First-principles data

* tetragonal Cu2CdCl4 [P-42m, No. 111]: HSE06 mean atomic volume 24.7 Å³ per atom
* BaPb2F6 [I4/mmm]: HSEsol mean atomic volume 17.6 Å³ per atom
* rhombohedral Co2FeTaO6 [R3, No. 146]: r2SCAN+U mean atomic volume 10.7 Å³ per atom
* trigonal La2Co3 [P-3m1, No. 164]: r2SCAN mean atomic volume 23.4 Å³ per atom; vs experiment: La2Co3 (Cmce): volume 19.59 Å³/atom (diffraction)
* monoclinic CaRu2B2 [P2/m, No. 10]: r2SCAN mean atomic volume 13.3 Å³ per atom
* tetragonal ZnMn3Te4 [I-42m, No. 121]: r2SCAN+rVV10 mean atomic volume 30.2 Å³ per atom
* K4SnSb2F14 [P-1]: r2SCAN mean atomic volume 16.2 Å³ per atom; vs experiment: volume 16.50 Å³/atom (298 K, diffraction)
* orthorhombic KNa2VO4 [Cmcm, No. 63]: r2SCAN mean atomic volume 15.8 Å³ per atom